Simulation summary

Calculations on WOF$_4$ [P-1] with LDA yield an a-axis length of 4.863 Å, a cell length b of 8.369 Å, a c of 8.389 Å, a unit-cell parameter α of 112.61 deg, a β of 94.10 deg and a lattice angle γ of 94.31 deg.
With HSEsol, we obtain for NbAu$_2$ [P6/mmm] an a-axis length of 4.618 Å and a c of 2.703 Å. In experiments on NbAu2 (P6/mmm), a = 4.61, c = 2.72 Å (diffraction).
With PBE, we obtain for hexagonal Mn3Ge [P63/mmc] a volume of 12.1 Å³ per atom.
Calculations on ZnWO4 [P2/c] with LDA (remark: of the electrons alone, at long wavelengths) yield a refractive index n of 2.35 and a refractive index anisotropy (Δn) of 0.162. Experimentally, it has a refractive index of 2.2.
With mTASK, we obtain for Pb$_2$(VO)$_3$(SeO$_3$)$_5$ [Pnma] (on the r2SCAN+U structure) a calculated electronic band gap of 2.42 eV. Experiment gives Pb2(VO)3(SeO3)5 (orthorhombic) a band gap of 3.14 eV.
With r²SCAN, we obtain for GdNi [Cmcm] a volume of 20.4 Å³ per atom. Experimentally, it has a volume of 20.66 Å³/atom (diffraction).
Calculations on β-pyrochlore CsOs$_2$O$_6$ with r2SCAN+D4 (remark: in its own antiferromagnetic order) yield a total magnetic moment per atom of 0.00 μ_B/atom.
With HSEsol, we obtain for rock-salt TbN an a-axis length of 4.886 Å. Experiment gives it a = 4.922 Å (powder).
With HSE06+D3, we obtain for Fe3Al2Si4 [Cmcm] a total magnetic moment per atom of 0.00 μ_B/atom.
Calculations on spinel Na$_2$MoO$_4$ with revPBE+D3 yield an a-axis length of 9.119 Å. Experiment gives Na2MoO4 (Fd-3m) a = 9.108 Å (spinel, 298 K).
Calculations on LiBa4Ga5Se12 [P-421c] with HSE06 yield a formation energy from the elements of -1.40 eV/atom.
With B3LYP, we obtain for ThSi2 [P6/mmm] a volume of 21.1 Å³ per atom. Measurements on it find a volume of 19.35 Å³/atom (diffraction).
Calculations on Heusler Mn2VGa [Fm-3m] with BEEF-vdW, with its ensemble's spread yield a formation energy from the elements of -0.22 eV/atom.
With revTPSS, we obtain for farringtonite Mg$_3$(PO$_4$)$_2$ a calculated electronic band gap of 5.47 eV.
Calculations on inverse spinel NiFe$_2$O$_4$ [Imma] with HSEsol (remark: the highest polar mode's) yield an ω$_{TO}$(Γ) of 707 cm-1.
Calculations on rock-salt EuS [Fm-3m] with RPBE yield a longitudinal sound velocity of 3.98 km/s, a transverse sound velocity of 2.46 km/s and a characteristic Debye temperature Θ of 269 K. In the lab, it shows a Debye temperature of 262 K (cubic).
Calculations on CoSb$_2$O$_6$ [P4$_2$/mnm] with vdW-DF3-opt2 yield an a-axis length of 4.680 Å and a c of 9.453 Å. When CoSb2O6 (P42/mnm) is measured, a = 4.649, c = 9.276 Å (trirutile).
With G0W0@r2SCAN, plus r2SCAN's shift by spin-orbit coupling, we obtain for CsBiGeS$_4$ [P2$_1$/c] (on the r2SCAN+rVV10 structure) a calculated electronic band gap of 2.67 eV. In experiments on CsBiGeS4 (monoclinic), the band gap is 2.28 eV.
With revTPSS, we obtain for CaFeSi$_2$O$_6$ [C2/c] a calculated minimum direct band gap of 0.50 eV.
With PBEsol, we obtain for double perovskite Ca$_2$AlTaO$_6$ a high-frequency dielectric constant of 4.36.
With LAK, we obtain for MnPSe$_3$ [R-3] a Mn spin magnetic moment m$_s$ of 4.46 μB. When MnPSe3 (R-3) is measured, the ordered moment is 3.6 μB (for Mn, 1.5 K, neutron powder diffraction).
With HSE06, we obtain for spinel CoCr2O4 [Fd-3m] (on the r2SCAN+rVV10 structure) (remark: on the structure from r²SCAN+rVV10) a high-frequency dielectric constant of 4.74.
With QSGW with the vertex, we obtain for rhombohedral BiI$_3$ (on the r2SCAN+rVV10 structure) a calculated electronic band gap of 3.64 eV. In experiments on BiI3 (R-3), the band gap is 1.67 eV.
With r2SCAN+D4, we obtain for TiS$_3$ [P2$_1$/m] a top Γ-point phonon frequency ν$_{max}$ with the long-range dipole-dipole (LO-TO) correction of 573 cm-1.